{"formula": "AlB5As6", "sg": "Pm", "case": "(100) plane strained biaxially by +1%", "xc": "rev-vdW-DF2", "cell volume per atom [A^3/atom]": 15.6}
{"formula": "ordered Cd0.5Mg0.375Zn0.125Te", "sg": "I-4m2", "case": "at 0.5 GPa", "xc": "DFT-PBE", "electron effective mass [mₑ]": 0.10}
{"formula": "ordered Sc0.75Al0.25N", "sg": "P-43m", "case": "ε_[110] = +1.5%, uniaxial", "xc": "DFT-r2SCAN", "calculated Eg [eV]": 2.88}
{"formula": "CsAlSeTe", "sg": "Fmmm", "xc": "DFT-PBE", "hole conductivity effective mass (directional harmonic mean) [mₑ]": 0.584}
{"formula": "HgZn2Sn3P6", "sg": "P-4m2", "case": "+3% biaxial strain in the (001) plane, other dimensions held", "xc": "DFT-HSE06", "calculated Eg [eV]": 0.46}
{"formula": "NbTiSe3Te", "sg": "P3m1", "case": "+1.5% biaxial strain in the (0001) plane", "xc": "r2SCAN+rVV10", "strain energy per atom [meV/atom]": 5.176, "average in-plane stress (σxx + σyy)/2 (tensile > 0) [GPa]": 2.340}
{"formula": "Au-Cu-Sn compound Au2CuSn3", "sg": "P63/mmc", "case": "(0001) plane strained biaxially by -2.25%", "xc": "DFT-PBEsol", "cell volume per atom [A^3/atom]": 20.5}
{"formula": "MnZnPI", "sg": "Cm", "xc": "PET-OMat-S (machine-learned potential)", "remark": "doubtful", "ΔHf [eV/atom]": -0.15}
{"formula": "Mo-Mn-Ru compound Mo6Mn4Ru5", "sg": "P42/mnm", "xc": "DFT-PBE", "cell volume per atom [A^3/atom]": 14.5}
{"formula": "ScGaO3", "sg": "R-3", "xc": "DFT-PBE", "volumetric mass density [g cm⁻³]": 4.902, "average nearest-neighbor distance ⟨dNN⟩ [Å]": 1.991, "cell parameter a [Å]": 5.220, "cell length c [Å]": 14.01, "average distance from the Sc site to its 6 nearest neighbors [Å]": 2.140}
{"formula": "ordered Mg0.25Zn0.75O", "sg": "Pm", "xc": "DFT-PBE", "cell parameter a [Å]": 5.269, "lattice parameter b [Å]": 3.297, "cell length c [Å]": 5.685, "volumetric mass density [g cm⁻³]": 4.783, "average nearest-neighbor distance ⟨dNN⟩ [Å]": 1.995, "interaxial angle β in the conventional cell [degrees]": 90.01}
{"formula": "MoO3-II", "sg": "P21/m", "xc": "HSE06@PBE", "calculated min. direct gap [eV]": 4.277, "expt.": "MoO3 (orthorhombic alpha-MoO3, Pnma): smallest direct gap 3.2 eV (nanostructure, diffuse reflectance spectroscopy)"}
{"formula": "beta-quartz SiO2", "case": "(0001) plane strained biaxially by +1.5%", "xc": "rigid-ion Morse (force field)", "remark": "without LO-TO splitting", "highest Γ-point phonon frequency [cm-1]": 1058, "expt.": "unstrained SiO2 (P42/mnm): highest zone-centre phonon 966.2 cm⁻¹ (Raman)"}
{"formula": "magnesium iridium phosphide MgIrP2", "sg": "R3m", "xc": "DFT-PBE", "cell volume per atom [A^3/atom]": 21.0}
{"formula": "Hf2ZrSiO8", "sg": "R3m", "xc": "r2SCAN+D3(BJ)-ATM", "electron effective mass [mₑ]": 1.34}
{"formula": "FeTi2S3Se", "sg": "Cm", "xc": "DFT-PBE", "cell volume per atom [A^3/atom]": 16.0}
{"formula": "TiGe", "sg": "F-43m", "xc": "DFT-PBEsol", "cell volume per atom [A^3/atom]": 23.9}
{"formula": "ordered SnS1.25Se0.75", "sg": "P3m1", "case": "(0001) plane strained biaxially by -4.5%", "xc": "DFT (LDA)", "cell volume per atom [A^3/atom]": 21.6}
{"formula": "ordered AlAs0.5Sb0.5", "sg": "P-4m2", "case": "ε_[100] = -1%, uniaxial", "xc": "DFT-PBEsol", "cell length c [Å]": 5.948, "volumetric mass density [g cm⁻³]": 4.034, "average nearest-neighbor distance ⟨dNN⟩ [Å]": 2.527, "shortest Al–neighbor distance in the first coordination shell [Å]": 2.493, "distance from Al to its farthest first-shell neighbor [Å]": 2.627, "mean strain normal to the load axis [%]": 0.258}
{"formula": "Au", "sg": "I4/mmm", "xc": "DFT-r2SCAN", "electronic density of states near the Fermi level (within about 0.2 eV) [states/eV per atom]": 0.269, "average electron speed at the Fermi level [10⁵ m/s]": 14.56}
{"formula": "Y3ScIn4Ga4N12", "sg": "P3m1", "xc": "DFT-PBEsol", "ΘD (elastic) [K]": 441.6}
{"formula": "In4Se3S", "sg": "P3m1", "xc": "PET-OMat-S+D3(BJ) (machine-learned potential)", "lowest zone-center optical phonon frequency (negative if imaginary) [cm-1]": 19.16}
{"formula": "GeSb2SeTe3", "case": "sheet, +4% biaxial strain in its plane", "xc": "PET-OMAD-S (machine-learned potential)", "lowest zone-center optical phonon frequency (negative if imaginary) [cm-1]": 35.19}
{"formula": "indium nitride InN", "case": "[0001] axis strained by +3%, remaining dimensions unchanged", "xc": "GFN1-xTB (tight binding)", "lowest zone-center optical phonon frequency (negative if imaginary) [cm-1]": 69.85}
{"formula": "Cu3NbTe2S2", "sg": "Cmm2", "case": "on the lattice of Cu3NbSe2S2", "xc": "DFT-PBEsol", "hole conductivity effective mass (directional harmonic mean) [mₑ]": 0.368}
{"formula": "Y2Se2HI", "sg": "Pmm2", "xc": "GW (G₀W₀@LDA)", "remark": "doubtful: the step to a band edge, which was taken from another method's bands, may not hold here", "calculated Eg [eV]": 0.85}
{"formula": "Ni3TeO6-type ScMn2SbO6", "xc": "MACE-MPA-0 (machine-learned potential)", "remark": "not the ground state", "cell volume per atom [A^3/atom]": 12.3}
{"formula": "LaRh2InBi", "sg": "I4mm", "xc": "PET-OMat-S (machine-learned potential)", "B0 [GPa]": 79}
{"formula": "ordered MoTe0.75S1.25", "sg": "Cm", "case": "(100) plane strained biaxially by -0.5%", "xc": "HSE06@PBE", "calculated min. direct gap [eV]": 1.365}
{"formula": "ordered Cd0.75Zn0.25S0.75Se0.25", "sg": "Pm", "case": "[010] axis strained by +2.25%, remaining dimensions unchanged", "xc": "DFT (LDA)", "calculated Eg [eV]": 1.21}
{"formula": "CaAg4Cd2Sn", "sg": "R-3m", "xc": "PET-OMAD-S (machine-learned potential)", "lowest zone-center optical phonon frequency (negative if imaginary) [cm-1]": 31.30}
{"formula": "Mn-Fe-Sn compound Mn5FeSn2", "sg": "Amm2", "xc": "AM05", "net spin moment [μB per atom]": 1.22}